Q: What does WC give for 2H-AlN (uniaxial strain ε = +2.4% along [11-20])?
A: The theoretical band gap is 3.8 eV.
In experiments on unstrained AlN (wurtzite, P63mc), the band gap is 6.09 eV (single crystal, 10 K, spectroscopic ellipsometry and photoluminescence).

Task: estimate the GGA-PBEsol result for AlInGa4As6 (#8) (+2.4% isotropic strain within the (001) plane).
Answer: E_strain 12.07 meV per atom and average in-plane stress (σ_xx + σ_yy)/2 (tensile > 0) 3.268 GPa

Q: What does SevenNet-l3i5 (machine-learned potential) give for Zr2PtNiSi4 (Pm)?
A: The incompressibility is 112 GPa.

Q: What does PBE+D3(BJ) give for ReMoSe2S2 (#156)?
A: The density of states at the Fermi energy is 0.520 states/eV per atom.

Q: What does PBE+D3 give for BiInGa2O6 (#148) (R-3 configuration, 0% heteroatomic pairs) (remark: doubtful: it relaxed to a cell whose proportions differ from the given one's by over 8%)?
A: The ΔE_f is -1.6 eV atom⁻¹.

Q: What does r²SCAN give for ordered RuGe0.5Si0.5 (#123)?
A: The electronic DOS in a window of about ±0.2 eV centered on the Fermi energy is 0.139 states/eV per atom.

Task: estimate the PBE+SOC result for Co4HfNbSi4 (#65) (+0.8% isotropic strain within the (010) plane).
Answer: electronic DOS in a window of about ±0.2 eV centered on the Fermi energy 0.543 states/eV per atom

Task: estimate the GGA-PBE result for ordered CoGe0.5Si0.5 (#4) (-1.6% isotropic strain within the (100) plane).
Answer: longest Si–neighbour distance in the first coordination sphere 2.852 Å and strain perpendicular to the (100) plane 1.531 %

Task: estimate the GGA-PBEsol result for RuCo2Si6 (#164).
Answer: ΔE_f -0.5 eV atom⁻¹

Q: What does GGA-PBE give for ordered Ba0.75Ca0.25F2 (#221)?
A: The ε(0) is 11.

Task: estimate the GGA-PBEsol result for BaHf3O6 (R32).
Answer: cell volume per atom 13 Å³ per atom

Q: What does GGA-PBEsol give for In7NP3As3 (#44) (under biaxial strain of +1.5% in the (001) plane, other dimensions fixed)?
A: The E_strain is 4.814 meV per atom and the average in-plane stress (σ_xx + σ_yy)/2 (tensile > 0) is 2.102 GPa.